C10H16Ag2Br4N4 (P21/c): theory against experiment

Volume: expt.: 12.67 Å³/atom (291 K, diffraction) | calculated: r2SCAN+rVV10 12.14 Å³/atom